Simulation summary

orthorhombic ordered Cs₀.₅K₀.₅Au [Amm2] | r2SCAN meta-GGA | mean atomic volume 36.7 Å³ per atom
Pd7GaAs2Te2 [I4/mmm] | r2SCAN meta-GGA | mean atomic volume 18.8 Å³ per atom
monoclinic KCaCuH₄ [P2₁/m] | r2SCAN meta-GGA | mean atomic volume 14.5 Å³ per atom
triclinic C₁₀H₁₀CaO₈S₂ [P1̄] | r2SCAN+rVV10 | mean atomic volume 10.8 Å³ per atom
monoclinic ordered Ga₀.₅Al₀.₅S [C2/c] | r2SCAN+rVV10 | mean atomic volume 23.3 Å³ per atom
orthorhombic WMnAs₂ [Pmn2₁] | r2SCAN meta-GGA | mean atomic volume 16.1 Å³ per atom
hexagonal ErMg₂ [P6₃/mmc] | r2SCAN meta-GGA | mean atomic volume 25.3 Å³ per atom [lab value: volume = 25.20 Å³/atom (diffraction)]
monoclinic Na₃Sc₂SbS₆ [C2/m] | r2SCAN meta-GGA | mean atomic volume 21.0 Å³ per atom
TiNi5Pt6 [Cmmm] | r2SCAN meta-GGA | mean atomic volume 13.4 Å³ per atom
tetragonal Ir₂ZnAl [P4/mmm] | r2SCAN meta-GGA | mean atomic volume 13.4 Å³ per atom
monoclinic MnSbTe [P2₁/c] | r2SCAN+rVV10 | mean atomic volume 26.6 Å³ per atom
orthorhombic LiTl₂AuTe₂ [Ibam] | r2SCAN+rVV10 | mean atomic volume 28.1 Å³ per atom
tetragonal Nb₅Cr₄Ru [P4/mmm] | r2SCAN meta-GGA | mean atomic volume 15.1 Å³ per atom
tetragonal Hf₃Cu₂ [I4/mmm] | r2SCAN meta-GGA | mean atomic volume 17.8 Å³ per atom
monoclinic ordered K₀.₅Li₀.₅ZnCl₃ [C2/c] | r2SCAN+rVV10 | mean atomic volume 25.8 Å³ per atom
orthorhombic Sc₅RhPd₂ [Pbam] | r2SCAN meta-GGA | mean atomic volume 19.4 Å³ per atom
SrCd2CoF8 [P2/m] | r2SCAN+U | mean atomic volume 13.1 Å³ per atom
tetragonal ZnInSb₂ [I4̄2d] | r2SCAN+rVV10 | mean atomic volume 30.7 Å³ per atom
cubic Cs₂MgMnCl₆ [Fm3̄m] | r2SCAN+U+rVV10 | mean atomic volume 26.0 Å³ per atom
tetragonal Ag₂Au₉Ge [P4/mmm] | r2SCAN meta-GGA | mean atomic volume 17.6 Å³ per atom
La2TiPd4Sb3 [P-4m2] | r2SCAN meta-GGA | mean atomic volume 22.1 Å³ per atom
orthorhombic LaRhPtAl₅ [Imm2] | r2SCAN meta-GGA | mean atomic volume 18.5 Å³ per atom
Ba2Ag2CoO2Se2 [I4/mmm] | r2SCAN meta-GGA | mean atomic volume 20.1 Å³ per atom [lab value: volume = 19.85 Å³/atom (298 K, diffraction)]
monoclinic K₅LiBr₆ [C2/m] | r2SCAN+rVV10 | mean atomic volume 32.5 Å³ per atom